compound & space group & case & theory & remark & computed E$_{g}$ (direct) [eV] & experimental value \\
\hline
Li2CaGeO4 & I-42m & - & GW (G0W0 from PBE) & - & 6.719 & - \\
B3 ZnO & - & -3% strain applied along the [111] axis & PBE0 & - & 3.063 & unstrained ZnO (zinc blende, F-43m): band gap = 3.27 eV \\
CaCS3 & R-3c & - & PBE & - & 1.653 & - \\
alpha-GeTe & R3m & -3% uniaxial strain along [1-100], other dimensions held & PBE & - & 0.796 & - \\
gallium aluminum phosphide (Ga$_{2}$AlP$_{3}$) & I$\bar{4}$m2, #119 & - & HSE06 & - & 2.516 & - \\
strontium sulfide (SrS) & Fm$\bar{3}$m, #225 & constrained to the BaS lattice & GW (G0W0 from PBE) & - & 4.226 & unstrained SrS (NaCl structure, Fm-3m): smallest direct gap = 4.83 eV (2 K, at X) \\
wurtzite GeC & P6$_{3}$mc, #186 & biaxial ε$_{∥}$ = -1%, (0001) plane & B3LYP & - & 5.084 & - \\
delta-HAlO$_{2}$ & Pmn2$_{1}$, #31 & biaxial ε$_{∥}$ = +1.5%, (001) plane & PBE+D3(BJ) & - & 5.507 & - \\
rock-salt PbSe & Fm-3m & at 2 GPa & PBE & - & 0.312 & PbSe (rocksalt, Fm-3m) at ambient pressure: smallest direct gap = 0.29 eV (300 K, direct) \\
beryllium zinc sulfide (BeZnS$_{2}$) & P$\bar{4}$m2, #115 & under uniaxial strain of +1% in the [100] direction, other dimensions fixed & r2SCAN & - & 3.618 & - \\
rock-salt BaS & Fm-3m & - & GW (G0W0 from PBEsol) & - & 3.524 & smallest direct gap = 3.94 eV (NaCl type, single crystal, 2 K, direct gap at X point) \\
LiBaF3 & Pm-3m & +2% uniaxial strain along [001] & GW (G0W0 from PBE) & - & 9.729 & unstrained LiBaF3 (Pm-3m): optical gap = 10.08 eV (single crystal, VUV absorption edge) \\
rocksalt KI & - & - & PBE & - & 4.016 & band gap = 6.3 eV (direct) \\
Sn2GeSi & P-4m2 & - & LAK & - & 0.679 & - \\
antifluorite Na$_{2}$S & Fm$\bar{3}$m, #225 & +3% biaxial strain in (110), no Poisson relaxation & PBEsol & - & 2.196 & - \\
zincblende SiC & - & biaxial ε$_{∥}$ = -2.4%, (001) plane & LDA & - & 4.550 & unstrained SiC (3C, F-43m): smallest direct gap = 6.0 eV (298 K) \\
rock-salt RbF & Fm-3m & - & PBE0@PBE & - & 8.745 & band gap = 10.4 eV \\
vacancy-ordered double perovskite Rb$_{2}$PdBr$_{6}$ & Fm$\bar{3}$m, #225 & - & WC & - & 0.438 & - \\
KInTe2 & I4/mcm & on the lattice of TlInTe2 & PBEsol & - & 1.125 & - \\
ZnTe & F-43m & +1.6% biaxial strain in the (001) plane, other dimensions held & HSE06@PBE & - & 2.014 & unstrained ZnTe (F-43m): band gap = 2.26 eV \\
antifluorite K2Se & Fm-3m & at 2 GPa & LDA+SOC & - & 2.330 & - \\
AlBN$_{2}$ & Pm, #6 & - & GW (G0W0 from PBE) & - & 4.570 & - \\
HfSiC2 & R3m & - & GW (G0W0 from PBE) & - & 1.746 & - \\
scandium aluminum nitride (ScAlN$_{2}$) & P$\bar{4}$m2, #115 & +2% biaxial strain in (001), no Poisson relaxation & LDA & - & 2.773 & - \\
BeTe & F-43m & +2.25% biaxial strain in the (001) plane & HSE06@PBE & - & 4.283 & unstrained BeTe (zinc blende, F-43m): smallest direct gap = 4.1 eV (300 K, optical reflection) \\
MgGeO$_{2}$ & R$\bar{3}$m, #166 & - & HSE06@PBE & - & 2.541 & - \\
Li2O & Fm-3m & at 4 GPa & RPBE & - & 5.207 & - \\
wurtzite InN & P63mc & +1.2% uniaxial strain along [11-20] & r2SCAN & doubtful: the gap is so narrow that the bands may be crossed or inverted & 0.085 & unstrained InN (P63mc): band gap = 0.7 eV (300 K, direct) \\
InAl$_{2}$P$_{2}$As & P3m1, #156 & - & HSE06@PBE & - & 2.465 & - \\
indium gallium phosphide (InGa$_{2}$P$_{3}$) & I$\bar{4}$m2, #119 & - & PBE+D3(BJ) & - & 1.118 & - \\
lithium gallium oxide (LiGaO$_{2}$) & I4$_{1}$/amd, #141 & - & r2SCAN & - & 4.522 & LiGaO2 (Pna21): optical gap = 5.6 eV (at an unstated temperature, on a sample made by ion exchange) \\
mercury zinc selenide (HgZnSe$_{2}$) & P3m1, #156 & - & HSE06 & - & 0.819 & - \\